Calculated properties

* Bi2ClF5 (Cm): vdW-DF-cx mass density 7.21 g/cm^3
* PbGe3Se4 (P-6m2): vdW-DF3-opt2 mass density 6.40 g/cm^3, D(EF) 0.043 per eV per atom
* Li4CuCl5 (I4/mmm): r2SCAN+rVV10 electron effective mass 0.61 m0
* NiGa (P213): PBEsol, Reuss's bound at 300 K Reuss lower bound on the bulk modulus at room temperature from GGA-PBEsol 156.7 GPa
* HfBF (P-3m1): PBEsol net spin moment 0.0 Bohr magnetons per atom
* Mg2AgGa (Fm-3m): r²SCAN formation energy from the elements -0.2 eV per atom
* LiH (P63/mmc): r2SCAN+rVV10 mean atomic volume 9 Å3/atom [experiment: LiH (Fm-3m): volume = 8.16 Å³/atom (diffraction)]
* Li3Mg4Ge4 (P-43m): r2SCAN, from the optical spectrum conduction-electron plasma energy 3.90 eV
* Ag2AlBS4 (I-4): r²SCAN (remark: without LO-TO splitting) maximum zone-center phonon frequency (no LO-TO splitting) 603 cm-1
* CsSrCl3 (Pnma): r2SCAN+rVV10 mean atomic volume 35 Å3/atom
* ScI3Cl2 (C2/c): r2SCAN+rVV10 mass density 3.58 g/cm^3, energy of cohesion 3.25 eV per atom
* Ta9O21(PO4) (I-4): HSE06 theoretical minimum direct band gap 4.46 eV, mass density 7.34 g/cm^3